orthorhombic europium platinum nickel carbide Eu2Pt2NiC6 [Cmmm] by PBE+U => length of lattice vector a 8.693 Å, b-axis lattice constant 9.086 Å, c 3.365 Å
orthorhombic gold oxide AuO2 [Cmcm] by PBE+D3(BJ) => length of lattice vector a 3.042 Å, b-axis lattice constant 10.73 Å, c 5.118 Å, crystallographic density D_x 9.107 g/cm³, ⟨d_NN⟩ 1.985 Å, shortest O–X distance (X in the first shell) 1.984 Å
hexagonal Ni2AsBr [P-6m2], at a pressure of 10 GPa by PBEsol => length of lattice vector a 3.515 Å, c 5.373 Å, crystallographic density D_x 7.862 g/cm³, ⟨d_NN⟩ 2.398 Å, shortest Ni–X distance (X in the first shell) 2.359 Å, longest Ni bond length in the first coordination shell 2.514 Å
tetragonal cesium potassium cobalt fluoride CsKCo2F8 [P4/nmm] by PBE+U => length of lattice vector a 7.841 Å, c 6.321 Å
tetragonal barium lanthanum silver oxide Ba2LaAg3O6 [P4/mmm] by PBEsol => length of lattice vector a 4.093 Å, c 12.35 Å, crystallographic density D_x 6.689 g/cm³, ⟨d_NN⟩ 2.229 Å
TlGaPAs [Pmm2], -1.5% biaxial strain in the (001) plane by PBEsol => length of lattice vector a 4.020 Å, b-axis lattice constant 4.061 Å, c 5.973 Å, crystallographic density D_x 6.471 g/cm³, ⟨d_NN⟩ 2.452 Å, shortest Tl–X distance (X in the first shell) 2.577 Å
monoclinic TiSiC2 [Cm] by PBE => length of lattice vector a 36.86 Å, b-axis lattice constant 3.209 Å, c 5.607 Å, crystallographic density D_x 3.507 g/cm³, ⟨d_NN⟩ 1.931 Å, lattice angle β of the conventional cell 92.61 deg
cubic niobium iron silicide Nb6Fe16Si7 [Fm-3m] by PBE => length of lattice vector a 11.22 Å
Sb2SSeI2 [Pmn21], +1.2% uniaxial strain along [010] by PBE+D3(BJ) => length of lattice vector a 4.077 Å, b-axis lattice constant 8.653 Å, c 10.22 Å, crystallographic density D_x 5.607 g/cm³, ⟨d_NN⟩ 2.763 Å, shortest S–X distance (X in the first shell) 2.506 Å
rhombohedral In2Al2PAs3 [R3m] by r2SCAN => length of lattice vector a 3.820 Å, c 38.05 Å, crystallographic density D_x 5.588 g/cm³, ⟨d_NN⟩ 2.674 Å, shortest P–X distance (X in the first shell) 2.540 Å, longest P bond length in the first coordination shell 2.781 Å
MoAlB MAB phase, at a pressure of 5 GPa by r2SCAN => length of lattice vector a 3.184 Å, b-axis lattice constant 13.86 Å, c 3.080 Å, crystallographic density D_x 6.538 g/cm³, ⟨d_NN⟩ 2.145 Å, shortest Al–X distance (X in the first shell) 2.290 Å [measured: MoAlB (Cmcm): a = 3.212, b = 13.985, c = 3.102 Å (diffraction, on the paper's own axes); MoAlB (Cmcm) at ambient pressure: density 6.373 g/cm³]
orthorhombic Te3O4 [Pmmm], at a pressure of 2 GPa by PBE+D3(BJ) => length of lattice vector a 5.443 Å, b-axis lattice constant 6.285 Å, c 8.447 Å, crystallographic density D_x 5.135 g/cm³, ⟨d_NN⟩ 2.077 Å, shortest Te–X distance (X in the first shell) 1.988 Å
Ba2GdAg5Se6 [C2/m] by PBE+U => length of lattice vector a 14.53 Å, b-axis lattice constant 4.395 Å, c 11.61 Å, lattice angle β of the conventional cell 94.10 deg
orthorhombic Au-Ag-Cu-In compound AuAg2CuIn12 [Pmm2], at a pressure of 0.5 GPa by r2SCAN => length of lattice vector a 4.668 Å, b-axis lattice constant 5.961 Å, c 13.94 Å, crystallographic density D_x 7.937 g/cm³, ⟨d_NN⟩ 2.780 Å, shortest In–X distance (X in the first shell) 2.651 Å
orthorhombic titanium tungsten silicide TiWSi4 [Amm2] by r2SCAN => length of lattice vector a 3.843 Å, b-axis lattice constant 3.374 Å, c 12.89 Å, crystallographic density D_x 6.835 g/cm³, ⟨d_NN⟩ 2.545 Å
tetragonal calcium manganese nitride Ca2Mn2N [P4/mmm], ε_biax = +1% in the (001) plane by PBE => length of lattice vector a 5.111 Å, c 3.731 Å, crystallographic density D_x 3.476 g/cm³, ⟨d_NN⟩ 2.401 Å, shortest Mn–X distance (X in the first shell) 1.866 Å, longest Mn bond length in the first coordination shell 3.164 Å
monoclinic Zn2GeSiN4 [Pc] by PBEsol => length of lattice vector a 5.109 Å, b-axis lattice constant 6.330 Å, c 5.338 Å, crystallographic density D_x 5.531 g/cm³, ⟨d_NN⟩ 1.845 Å, lattice angle β of the conventional cell 90.02 deg
monoclinic Pb6S5Se [C2/m], ε_biax = +1.5% in the (100) plane by PBEsol => length of lattice vector a 13.16 Å, b-axis lattice constant 6.025 Å, c 8.525 Å, crystallographic density D_x 7.699 g/cm³, ⟨d_NN⟩ 2.955 Å, shortest S–X distance (X in the first shell) 2.937 Å
rhombohedral Mn-Co-Ga compound Mn3Co3Ga2 [R-3m] by PBE (remark: doubtful) => length of lattice vector a 4.080 Å, c 20.34 Å, crystallographic density D_x 8.173 g/cm³, ⟨d_NN⟩ 2.484 Å, shortest Co–X distance (X in the first shell) 2.467 Å, longest Co bond length in the first coordination shell 2.523 Å
tetragonal Ga4PBi2Sb [I-42m], at a pressure of 2 GPa by PBEsol => length of lattice vector a 5.960 Å, c 11.98 Å, crystallographic density D_x 6.633 g/cm³, ⟨d_NN⟩ 2.480 Å, shortest Bi–X distance (X in the first shell) 2.666 Å, longest Bi bond length in the first coordination shell 2.666 Å
monoclinic Ge2Sb2S5 [Cm], +0.8% [001] uniaxial strain by r2SCAN (remark: doubtful: the cells may differ in a second way, such as a distortion that only some of them made, so their differences needn't come from the stated change) => length of lattice vector a 12.47 Å, crystallographic density D_x 4.213 g/cm³, ⟨d_NN⟩ 2.469 Å, shortest Ge–X distance (X in the first shell) 2.364 Å, longest Ge bond length in the first coordination shell 3.292 Å, average transverse strain -0.333 %
WMoAl10 [P312], -1.5% uniaxial strain along [11-20] by PBE => length of lattice vector a 4.909 Å, c 8.908 Å, crystallographic density D_x 4.955 g/cm³, ⟨d_NN⟩ 2.752 Å, shortest Mo–X distance (X in the first shell) 2.747 Å, longest Mo bond length in the first coordination shell 2.852 Å
tetragonal SrPbSnTiO6 [I-4] by LDA => length of lattice vector a 5.538 Å, c 7.971 Å, crystallographic density D_x 7.572 g/cm³, ⟨d_NN⟩ 2.078 Å, shortest O–X distance (X in the first shell) 1.940 Å, longest O bond length in the first coordination shell 2.037 Å
dhcp Al [P63/mmc] by PBEsol => length of lattice vector a 2.840 Å, c 9.333 Å, crystallographic density D_x 2.749 g/cm³, ⟨d_NN⟩ 2.840 Å [measured: Al (fcc, Fm-3m): density 2.7 g/cm³]